Calculated properties

According to r2SCAN, ordered Hf0.5Ti0.5PdCuIn (space group P-4m2) has a lightness (L*) of 72, an a* value of -1, a CIELAB yellow-blue coordinate b* of 6 and a colour coordinate C* (CIELAB) of 6. At the r²SCAN+rVV10 level, thallium bismuth diselenide (TlBiSe2) (space group R-3m) shows a shear modulus of 22.8 GPa, a Young's modulus (Y) of 58.1 GPa, a lateral contraction ratio ν of 0.28, a D_calc of 8.05 g/cm3, a bulk modulus B of 42.9 GPa and a universal elastic anisotropy index of 2.1. Measurements on it find a bulk modulus of 35.1 GPa (powder, equation of state under pressure). According to r2SCAN, RhPt6Cu (space group C2/m) has a calculated band gap in the presence of spin-orbit coupling of 0.00 eV. According to r²SCAN+U, Mo2CeCsO8 (space group P-3m1) has a first-neighbor distance r(Mo–O) of 1.72 Å, a first-neighbor distance r(Ce–O) of 2.37 Å and a first-neighbor distance r(Cs–O) of 3.26 Å. According to r²SCAN+rVV10, ordered Cs1.5K0.5MgI4 (space group P-3m1) has a convex hull distance ΔE_hull of 61 meV/atom, an energy of cohesion of 2.82 eV per atom, a D_calc of 3.68 g/cm3 and a formation energy E_f calculated with spin–orbit coupling (SOC) of -1.478 eV per atom. According to r2SCAN, TlPbInF6 (space group Imma) has a Pb 6p PDOS per atom integrated over occupied states of 0.6, a VBM-referenced center of mass of the occupied Pb 6p partial DOS of -3.19 eV, an In 5s PDOS per atom integrated over occupied states of 0.4, a VBM-referenced center of mass of the occupied In 5s partial DOS of -5.48 eV, an In 5p PDOS per atom integrated over occupied states of 0.6 and a VBM-referenced center of mass of the occupied In 5p partial DOS of -3.93 eV. At the r2SCAN level, molybdenum mononitride (MoN) (space group P6_3/mmc) shows a shear modulus of 225 GPa, a Young's modulus (Y) of 563 GPa, a lateral contraction ratio ν of 0.25, a D_calc of 9.14 g/cm3, a bulk modulus B of 371 GPa and a universal elastic anisotropy index of 0.04. Experimentally, MoN (P63mc) has a shear modulus of 190 GPa (ultrasonic sound velocities). Experimentally, MoN (hexagonal delta, P63mc) has a bulk modulus of 335 GPa (powder, synchrotron XRD in diamond-anvil cell). Experimentally, MoN (hexagonal) has a density of 9.2 g/cm³ (298 K). According to r2SCAN, Ti3Rh4Au (space group R-3m) has an intensity reflection coefficient at 450 nm of 59 %, an intensity reflection coefficient at 550 nm of 53 %, an intensity reflection coefficient at 633 nm of 49 % and an intensity reflection coefficient at 650 nm of 49 %.